Computed values

crystal; symmetry; system; functional; result; observed
HfAlTe; P4/nmm, tetragonal; -; DFT (r2SCAN); total magnetic moment per atom 0.00 μB per atom; -
Be4Ni5Si2; Immm, orthorhombic; -; DFT (r2SCAN); "shear modulus G 99 GPa; tensile modulus 253 GPa"; -
(131) Ga2NiLa surface; Cmcm, orthorhombic; without spin polarization; DFT (r2SCAN); surface energy per unit area 1.13 J/m²; -
theta-Al2O3; -; ion: Cu, by: interstitial, directions: 1; r2SCAN (on a learned potential's structures, which DFT didn't relax again where its forces were small, with any size correction from that potential's own relaxations); lowest energy barrier for long-range migration of interstitial Cu 0.03 eV; -
HfCuCsS3; P21/m, monoclinic; -; DFT (r2SCAN); bulk modulus 41 GPa; -
Sc5AsSe4; Immm, orthorhombic; -; DFT (r2SCAN); ΔE_f -1.79 eV/atom; -
rocksalt HfN; -; without spin polarization; DFT (r2SCAN); cell volume per atom 11.6 Å^3/atom; HfN (Fm-3m): volume = 11.53 Å³/atom (diffraction)
Zr4CsN5; R-3m, rhombohedral; -; r2SCAN+rVV10; bulk modulus 170 GPa; -